Computed values

Within hybrid DFT (HSE06), CsVF3 (P63/mmc) is found to have a computed band gap of 4.0 eV.
Within hybrid DFT (HSE06), β-CuGaO2 is found to have a computed band gap of 1.6 eV. As measured, it has a band gap of 1.47 eV (powder, diffuse reflectance absorption edge).
Within GW (G0W0@r2SCAN), tetragonal Ba2TiGe2O8 (P4bm) is found to have a computed band gap of 6.3 eV.
MgAu2S2 (I41/amd) was studied in r2SCAN+rVV10, where its computed band gap equals 1.0 eV.
CBi (P-3m1) (no spin) was studied in r2SCAN+rVV10, where its computed band gap equals 0.0 eV.
Within DFT (r2SCAN), trigonal PdSi3 (P31m) is found to have a computed band gap of 0.0 eV.
cubic TlCuF6 (Fm-3m) was studied in DFT (r2SCAN), where its computed band gap equals 0.7 eV.
orthorhombic V2Mn4Si5 (Ibam) was studied in DFT (r2SCAN), where its computed band gap equals 0.0 eV.
Within hybrid DFT (HSE06), rhombohedral Li2Sc3AsS4 (R-3m) is found to have a computed band gap of 0.0 eV.
orthorhombic Co9Si (Imma) was studied in DFT (r2SCAN), where its computed band gap equals 0.0 eV.
Within r2SCAN+rVV10, CuAuGeSe3 (P-4) is found to have a computed band gap of 0.0 eV.
zincblende InAs (F-43m) was studied in hybrid DFT (HSE06), where its computed band gap equals 0.4 eV. In the lab, InAs (F-43m) shows a band gap of 0.36 eV (sphalerite, at Γ).
tetragonal Sr2Fe3O6Te (I4/mmm) was studied in hybrid DFT (HSE06), where its computed band gap equals 2.3 eV.
Within r2SCAN+rVV10, tetragonal Th3OsH4O4 (P4/mmm) is found to have a computed band gap of 0.0 eV.
Within r2SCAN+rVV10, orthorhombic Cs2SbH (Cmcm) is found to have a computed band gap of 1.1 eV.
Within LAK, orthorhombic ZnAl6SiP8 (Imm2) is found to have a computed band gap of 1.4 eV.
Within DFT (r2SCAN), Li3BiO4 (P2/c) (no spin) is found to have a computed band gap of 2.1 eV.
Within DFT (r2SCAN), hexagonal In3N (P6_3/mcm) is found to have a computed band gap of 0.0 eV.
cubic Na2NiH6 (Fm-3m) was studied in r2SCANh, where its computed band gap equals 4.1 eV.
Within DFT (r2SCAN), Be2SiON2 (I-4m2) is found to have a computed band gap of 4.7 eV.
Within hybrid DFT (HSE06), Sr2CdAs2 (Cmc21) is found to have a computed band gap of 1.2 eV.
Within hybrid DFT (HSE06), monoclinic Tl4Os3TaO12 (C2) is found to have a computed band gap of 0.1 eV.
Within DD-r2SCANH with spin-orbit coupling, tetragonal KTlBr4 (I4_1/a) is found to have a computed band gap of 3.8 eV.
monoclinic CuTe2F (P2_1/c) was studied in hybrid DFT (HSE06), where its computed band gap equals 0.5 eV.
Within DFT (r2SCAN), rock-salt SrSe (Fm-3m) is found to have a computed band gap of 2.7 eV. Experimentally, SrSe (Fm-3m) has a band gap of 3.81 eV (single crystal, optical spectra).
hexagonal Mg3ScAlN4 (P6_3mc) was studied in DFT (r2SCAN), where its computed band gap equals 2.4 eV.
Cu2Co5O8 (P-3m1) was studied in r2SCAN+U, where its computed band gap equals 0.0 eV.
Cu2GaGe (P3m1) (no spin) was studied in DFT (r2SCAN), where its computed band gap equals 0.0 eV.
hexagonal Mn2VTe5 (P-6m2) was studied in r2SCAN+rVV10, where its computed band gap equals 0.0 eV.
Within r2SCAN+rVV10, trigonal UReO6 (P-3) is found to have a computed band gap of 0.0 eV.
Within DFT (r2SCAN), monoclinic BaRh2Ge2As4 (Pc) is found to have a computed band gap of 0.0 eV.
rhombohedral Na4InO2F3 (R-3m) was studied in hybrid DFT (HSE06), where its computed band gap equals 4.3 eV.